DFT results

D022 niobium trialuminide in I4/mmm, No. 139
functional: DFT (r2SCAN)
V/N: 15.7 Å3/atom

hexagonal gallium(III) phosphide
functional: SevenNet-l3i5 (machine-learned potential)
V/N: 20.9 Å3/atom
experiment: GaP (F-43m): volume 20.24 Å³/atom (diffraction)